| formula | symmetry | system | lab value | functional | volume [Å3/atom] |
|---|---|---|---|---|---|
| Ta3Nb5P8 | P3m1, No. 156 | - | - | PET-OMat-S (machine-learned potential) | 16.1 |
| In4Te2SeS | P3m1, No. 156 | biaxially strained by -1.5% in the (0001) plane | - | vdW-DF-C09 | 31.0 |
| ZrNb2Si2Ge | Cmmm | at 15 GPa | - | PBE | 15.5 |
| cubic CsPbF3 | Pm-3m, No. 221 | -0.5% strain applied along the [001] axis | unstrained CsPbF3 (Pm-3m): volume = 22.12 Å³/atom (diffraction) | CHGNet 0.3.0+D3(BJ) (machine-learned potential) | 22.9 |
| CaCdCo4O8 | F-43m, No. 216 | biaxially strained by -1% in the (001) plane | - | SevenNet-0 (machine-learned potential) | 10.9 |
| Zn2STe | P3m1, No. 156 | - | - | Stillinger-Weber (force field) | 24.3 |
| Pb2SbVO6 | Amm2 | - | - | PBE | 19.4 |
| TiCu | P3m1, No. 156 | - | TiCu (P4/mmm): volume = 14.08 Å³/atom (diffraction) | PBEsol | 13.9 |